First-principles data

At the DFT (PBEsol) level, a (111) slab of dimagnesium silicide (thickness of about 15 Å, with substitution of the outermost Mg by Pb) shows a calculated band gap of 0.00 eV.
At the DFT (PBE) level, the (11-20) surface of In3PSb2 (P3m1) (6.8 Å film) shows a calculated band gap of 0.51 eV.
At the PBE+D3(BJ) level, AgLaO₂ (P6₃/mmc, No. 194) shows a calculated band gap of 2.82 eV.
According to DFT (r2SCAN), a (0 1 0)-oriented surface of VWNb₂O₈ (Cmm2, No. 35) (6.8 Å thick film) (remark: not the ground state) has a calculated band gap of 0.00 eV.
According to rSCAN, RbCsSb₄S₈ (P1, No. 1) has a calculated band gap of 1.60 eV.
At the r²SCAN+D3(BJ) level, In₅N₂P₃ (R3m, No. 160) shows a calculated band gap of 0.00 eV.
According to HSE06@PBE, the (100) surface of Al5PAs4 (I-4) (4.5 Å film) has a calculated band gap of 1.27 eV.
In experiments on PdSeO3 (P21/m), the optical gap is 2.71 eV (nanostructure, 2 layers, UV-vis absorption). According to HSE06@PBE, a free-standing 2D crystal of palladium(II) selenite (P2₁/m, No. 11) (number of layers: 1) has a calculated band gap of 2.58 eV.
At the DFT (PBE) level, a (11-20)-oriented surface of CuBaP (P6₃/mmc, No. 194) (4.2 Å thick film) shows a calculated band gap of 0.84 eV.
At the HSE06@PBE level, the (100) surface of LiBeP (P4/nmm) (7.2 Å film) shows a calculated band gap of 2.23 eV.
At the r²SCAN+rVV10 level, a (0 1 0)-oriented surface of WGeSi (Cmcm, No. 63) (12.1 Å thick film) shows a calculated band gap of 0.00 eV.
In experiments on GaAu (Pnma), the band gap is 0 eV (a metal, no gap). At the DFT (LDA) level, GaAu (Pnma, No. 62) shows a calculated band gap of 0.00 eV.